Simulation summary

With DFT-PBEsol, we obtain for La4GeAsSe2 (P2/m) a D(E) averaged from about 0.4 eV below to about 0.4 eV above EF of 0.330 states/eV per atom.
Calculations on monoclinic Cu₇Ag (P2/m, No. 10) with vdW-DF-C09 (remark: doubtful: it includes the strain energy of another functional's geometry) yield a formation energy from the elements of 0.07 eV/atom.
With r2SCAN-L, we obtain for SnTe2 (I4/mcm) a V/N of 32.3 Å3/atom.
With MACE-MPA-0 (machine-learned potential), we obtain for rhombohedral CdNaBr₃ (R-3, No. 148) a Voigt–Reuss–Hill shear modulus of 7.41 GPa, a polycrystalline Young's modulus (Hill) of 19.81 GPa, a second-order elastic constant C11 of 33.26 GPa, a second-order elastic constant C12 of 17.27 GPa, a second-order elastic constant C13 of 13.14 GPa and a second-order elastic constant C33 of 29.43 GPa.
With vdW-DF3-opt2, we obtain for AlB2-type MgB₂ (P6/mmm, No. 191) a bulk modulus of 150 GPa. When it is measured, the bulk modulus is 155 GPa (hexagonal MgB2 (AlB2 type), powder, 300 K, synchrotron x-ray diffraction in diamond anvil cell).
Calculations on NbV2Si6 (C222) with revTPSS yield a D(E) averaged from about 0.2 eV below to about 0.2 eV above EF of 0.494 states/eV per atom.
With mBEEF, we obtain for triclinic C₁₀H₈FNO₂S (P-1, No. 2) (remark: doubtful: it includes the strain energy of another functional's geometry) a formation energy from the elements of -0.23 eV/atom.
With r2SCAN-L, we obtain for HfPd2Se6 (C2/m) (+2% biaxial strain in the (010) plane) a computed lowest direct band-gap energy E_dir of 0.598 eV.
Calculations on monoclinic SnZrMg₂N₄ (P2/m, No. 10) with DFT-r2SCAN yield a V/N of 11.3 Å3/atom.
Calculations on trigonal GeC (P3m1, No. 156) (-3% biaxial strain in the (0001) plane) with r2SCAN+rVV10 yield a D(E) averaged from about 0.2 eV below to about 0.2 eV above EF of 0.172 states/eV per atom, a strain-induced change in total energy of 25.21 meV per atom and a half-trace of the in-plane stress tensor (compression negative) of -10.96 GPa.
Calculations on tetragonal Ni₄Pd₄Fe (I4/mmm, No. 139) with DFT-PBEsol yield a magnetic moment per atom of 0.77 μB per atom.
With DFT-HSE06, we obtain for triclinic V₉O₁₇ (P-1, No. 2) (+0.75% biaxial strain in the (001) plane) (remark: doubtful: the run may have ended in a false, metastable or unconverged electronic or spin state) a D(E) averaged from about 0.4 eV below to about 0.4 eV above EF of 0.081 states/eV per atom, a spin polarization ratio near the Fermi energy of 99.78 % and a highest spin moment of any atom of 1.418 μB.